First-principles data

Al3P2As (P3m1), on the lattice of Ga3P2As
functional: r²SCAN
remark: without LO-TO splitting
highest optical phonon frequency at Γ: 449 cm^-1

cubic Sr₂HfPbO₆ (Fm3̄m)
functional: GGA-PBEsol
average volume per atom: 14.4 A^3/atom

rhombohedral Li₂CdMn₃O₈ (R3̄m), ε_biax = +3% in the (112̄0) plane, all other strains zero
functional: GGA-PBE
net magnetic moment μ: 0.64 Bohr magnetons per atom

face-centered cubic ruthenium metal
functional: MACE-MPA-0 (machine-learned potential)
polycrystalline longitudinal elastic wave velocity vl: 7.131 km s⁻¹
speed of sound (shear waves, polycrystal): 4.238 km s⁻¹
Debye characteristic temperature from elastic data: 579.1 K
experimental value: Ru (P63/mmc): longitudinal speed of sound = 6530 m/s; Ru (hcp, P63/mmc): transverse speed of sound = 3740 m/s, or 3.74 km/s; Ru (hexagonal, P63/mmc): Debye temperature = 600 K (approximate)

CoNiGe2Si2 (R-3m)
functional: PW91
average volume per atom: 14.4 A^3/atom

ScMn6Ge6 (P6/mmm)
functional: DFT-LDA
average volume per atom: 13.2 A^3/atom
experimental value: volume = 14.33 Å³/atom (diffraction)

rhombohedral ordered Al₀.₅In₀.₅GaS₃ (R3), +1.2% (0001) biaxial strain
functional: GGA-PBEsol
length of lattice vector a: 6.299 Å
cell parameter along the c axis: 16.64 Å
ρ: 4.125 g cm⁻³
mean NN distance: 2.428 Å
shortest In–neighbor distance in the first coordination shell: 2.540 Å
longest In–neighbour distance in the first coordination sphere: 2.697 Å

orthorhombic ordered Mg₀.₇₅Zn₀.₂₅O (Cmmm), -3% (001) biaxial strain
functional: MACE-MPA-0 (machine-learned potential)
remark: without LO-TO splitting
highest optical phonon frequency at Γ: 566 cm^-1

orthorhombic ordered W₀.₅Mo₀.₅O₃ (Cmm2)
functional: GGA-PBEsol
remark: doubtful
hole effective mass mh* harmonically averaged over directions: 1.600 m0

ZrSi7C8 (P3m1)
functional: GGA-PBE
hole effective mass mh* harmonically averaged over directions: 0.894 m0

CdCl2, sheet, +1% biaxial strain in its plane
functional: r²SCAN
theoretical band gap Eg: 4.64 eV

cubic Ba₂TiSnO₆ (Fm3̄m)
functional: GGA-PBEsol
frequency of the lowest Γ-point optical mode (negative values denote imaginary frequencies): 120.0 cm^-1
one-third of the trace of the high-frequency dielectric tensor: 5.312
direction-averaged n(0): 2.305
optical birefringence (extraordinary minus ordinary): 0.000